compound, space group, case, method, remark, result, measured
hcp Ni, "P63/mmc, #194", -, revPBE, -, electronic DOS in a window of about ±0.2 eV centered on the Fermi energy 1.956 states/eV per atom; electron spin polarization in an energy window around EF -83.16 %; maximum local spin moment 0.676 μB, "Ni (Fm-3m): ordered moment 0.62 μB (for Ni, neutron scattering)"
YTiO3, Pm-3m, on the lattice of YAlO3, PBEsol, -, electronic DOS in a window of about ±0.2 eV centered on the Fermi energy 0.302 states/eV per atom, -
RuCoNiSi6, "P3m1, #156", -, PW91, -, electronic DOS in a window of about ±0.2 eV centered on the Fermi energy 0.381 states/eV per atom, -
CoNi2Al, R3m, -, PBE, doubtful, electronic DOS in a window of about ±0.2 eV centered on the Fermi energy 1.210 states/eV per atom, -
TiCoSi, P-62m, "+1.5% uniaxial strain along [0001], other dimensions held", optB88-vdW, -, electronic DOS in a window of about ±0.2 eV centered on the Fermi energy 0.707 states/eV per atom, -
CoPtPd2Si4, "Pm, #6", -1% axial strain in the [010] direction, PBEsol, -, electronic DOS in a window of about ±0.2 eV centered on the Fermi energy 0.276 states/eV per atom; ΔE vs. the undeformed cell 0.414 meV atom⁻¹; uniaxial tensile stress (negative in compression) -0.846 GPa, -
ordered Ga0.25Al0.75As, "P-3m1, #164", ε_biax = -3.6% in the (11-20) plane, LDA, -, electronic DOS in a window of about ±0.2 eV centered on the Fermi energy 0.284 states/eV per atom, -
Ti4O5, "I4/m, #87", external pressure of 6 GPa, GFN1-xTB (tight binding), -, electronic DOS in a window of about ±0.2 eV centered on the Fermi energy 1.763 states/eV per atom, -